Computed values

Crystal & Space group & Case & Method & Result & lab value \\
\hline
GeS & Cmc21 & - & HSE06 hybrid DFT & calculated minimum direct energy gap 1.595 eV & GeS (Pnma): smallest direct gap = 1.7 eV (single crystal, 20 K, photoreflectance) \\
cubic InEr3O & #221 & - & MACE-MPA-0 (machine-learned potential) & cell volume per atom 22 Å³/atom & - \\
ZnHfN2 & I-42d & - & HSE06 hybrid DFT & calculated E_gap 3.1 eV & - \\
rhombohedral Pb3SiO6 & #148 & - & DFT (PBEsol) & B_0 133 GPa & - \\
cubic BiAgCa & #216 & - & PET-OMat-S (machine-learned potential) & B_0 45 GPa & - \\
L12 CrPd3 & Pm-3m & -1.5% uniaxial strain along [001] & r2SCAN+rVV10 & cell volume per atom 15 Å³/atom & - \\
YSbO4 & Cmmm & - & mBJ & average electron effective mass 0.42 m0 & - \\
tetragonal NbLaO4 & #125 & - & GW (G0W0 from HSE06) & calculated minimum direct energy gap 5.975 eV & NbLaO4 (monoclinic fergusonite, C2/c): band gap = 4.35 eV (powder, UV-vis diffuse reflectance) \\
Hf3Mn2In & Cmmm & - & optPBE-vdW & lowest optical phonon frequency at Γ (imaginary shown as negative) 52.04 cm^-1 & - \\
hexagonal ordered Cs2RbP0.5As0.5 & #187 & - & PET-OMAD-S (machine-learned potential) & heat of formation -0.2 eV atom⁻¹ & - \\
orthorhombic GaLaSe2 & #31 & - & RS-DDH+SOC & calculated E_gap 2.0 eV & - \\
tetragonal Zn3BeTe4 & #121 & ε_biax = +2% in the (001) plane & HSE06 hybrid DFT & calculated minimum direct energy gap 2.544 eV & - \\
AlV2C MAX phase & - & [1-100] axis strained uniaxially by +1.5% & HSE06 hybrid DFT & lowest optical phonon frequency at Γ (imaginary shown as negative) 114.8 cm^-1 & - \\
tetragonal RuTa3 & #123 & - & HSE06 hybrid DFT & heat of formation -0.4 eV atom⁻¹ & - \\
D022 TaAl3 & I4/mmm & +2.25% shear strain between [100] and [001] & PET-OMAD-S (machine-learned potential) & lowest optical phonon frequency at Γ (imaginary shown as negative) 169.4 cm^-1 & - \\
tetragonal ordered CuS0.5Te0.5 & #115 & ε_biax = +0.8% in the (100) plane & HSE06 hybrid DFT & near-Fermi-level density of states (DOS, window half-width ≈ 0.2 eV) 0.441 states/eV per atom; mean Fermi velocity ⟨v_F⟩ 6.084 10⁵ m/s & - \\
cubic RhRuTa2 & #225 & - & r2SCAN meta-GGA & calculated E_gap 0.0 eV & - \\
monoclinic InHg2CuTe4 & #8 & - & HSE06 hybrid DFT & cell volume per atom 33 Å³/atom & - \\
LaPtSb & I41md & - & DFT-LDA & near-Fermi-level density of states (DOS, window half-width ≈ 0.2 eV) 0.567 states/eV per atom & - \\
Ta & Im-3m & - & DFT (PBEsol) & resistivity ρ at 300 K 13 μΩ cm & resistivity = 13.5 μΩ cm (bulk) \\
tetragonal PbSr2O4 & #139 & - & MACE-MPA-0 (machine-learned potential) & lowest optical phonon frequency at Γ (imaginary shown as negative) -67.63 cm^-1 & - \\
triclinic In2CdSeTe3 & #1 & - & DFT (PBEsol) & average electron effective mass 0.09 m0 & - \\
trigonal AlGa2P3 & #156 & ε_biax = +2% in the (0001) plane & r2SCAN meta-GGA & strain component in the direction normal to (0001) -0.852 % & - \\
chalcopyrite BeGeP2 & - & - & optPBE-vdW & cell volume per atom 18 Å³/atom & - \\